Simulation summary

* AlCl3 (C2/m), -1% uniaxial strain along [010]: PBE+D3(BJ) cell parameter a 5.953 angstrom, lattice parameter b 10.17 angstrom, lattice constant c 6.190 angstrom, mass density 2.490 g/cm^3, average nearest-neighbour interatomic distance 2.323 angstrom, minimum distance from Cl to its nearest neighbors 2.322 angstrom; vs observed: AlCl3 (C2/m): a = 5.914, b = 10.234, c = 6.148 Å (diffraction structure refinement, on the paper's own axes); unstrained AlCl3 (D015, C2/m): density 2.44 g/cm³
* orthorhombic ordered Sc<sub>0.8</sub>Al<sub>0.2</sub>N (Immm), ε<sub>biax</sub> = +2.4% in the (010) plane: HSE06 calculated band gap E<sub>g</sub> 1.22 eV